First-principles data

At the BEEF-vdW level, Ba2AgCd4Al3 (space group P-4m2) shows an energy of formation of -0.19 eV/atom.
According to r2SCAN meta-GGA, Ca2CoO6W (space group Fm-3m) has a net moment of 0.30 μB/atom.
According to DFT (PBEsol), Co2Ge2Np (space group I4/mmm) (remark: doubtful) has a net moment of 0.81 μB/atom.
According to r2SCAN meta-GGA, CaCrF6 (space group Fm-3m) has a net moment of 0.25 μB/atom.
At the BEEF-vdW level, GeMo2Ni2Si3 (space group P4mm) shows a volume of 13.3 Å³/atom.
At the DFT (PBEsol) level, Ba2CaSb2 (space group P-3m1) shows an elastic constant C33 of 50.07 GPa, an elastic constant C44 of 14.64 GPa, a Poisson's ratio (Hill average) of 0.343, a longitudinal speed of sound in a polycrystal of 3.005 km/s, a transverse speed of sound in a polycrystal of 1.470 km/s and an elastic Debye temperature of 144.5 K.
At the DFT (PBEsol) level, CoNb2O6 (space group C2/m) (remark: without LO-TO splitting) shows a top optical phonon of 824 cm-1.
At the HSE06 hybrid DFT level, BiIn2Ni3 (space group P-6m2) shows a density of states within about 0.4 eV of the Fermi level of 0.285 states/eV per atom.
According to PET-OMAD-S (machine-learned potential), Pb2Te3 (space group C2/c) has an energy of formation of -0.22 eV/atom.
According to vdW-DF2, CoCuIn8Ni2 (space group P422) (constrained to the Ni2AgCuIn8 lattice) has a density of states within about 0.4 eV of the Fermi level of 0.780 states/eV per atom.
According to OFR2, rock-salt ScN (space group Fm-3m) (+1.5% biaxial strain in the (110) plane) has a volume of 11.6 Å³/atom. In experiments on unstrained ScN (Fm-3m), the volume is 11.46 Å³/atom (diffraction).
At the optB88-vdW level, Br3CF3Ge (space group C2/m) (under 4 GPa) shows a theoretical smallest direct gap of 3.128 eV.
According to r2SCAN meta-GGA, Cd5S3Se3Zn (space group P3m1) has a lattice constant a of 4.183 Å, a lattice constant c of 20.70 Å, a density of 5.085 g/cm³, a mean distance to the nearest neighbour of 2.537 Å, a shortest distance from Zn to its first shell of neighbours of 2.452 Å and a longest distance from Zn to its first shell of neighbours of 2.490 Å.
At the PET-OMAD-S (machine-learned potential) level, SrCuZnAs2 (space group F222) (F222 order) shows a volume of 19.7 Å³/atom.
According to r2SCAN meta-GGA, Au7Cu2In2 (space group Immm) (-1.5% biaxial strain in the (001) plane) has a density of states within about 0.4 eV of the Fermi level of 0.297 states/eV per atom, an energy relative to the unstrained cell of 4.013 meV/atom and a mean in-plane stress, positive in tension of -2.119 GPa.
At the r2SCAN meta-GGA level, Mg3S2Se4Zn3 (space group P3m1) shows a hole mass (harmonic mean over directions) of 0.466 m_e.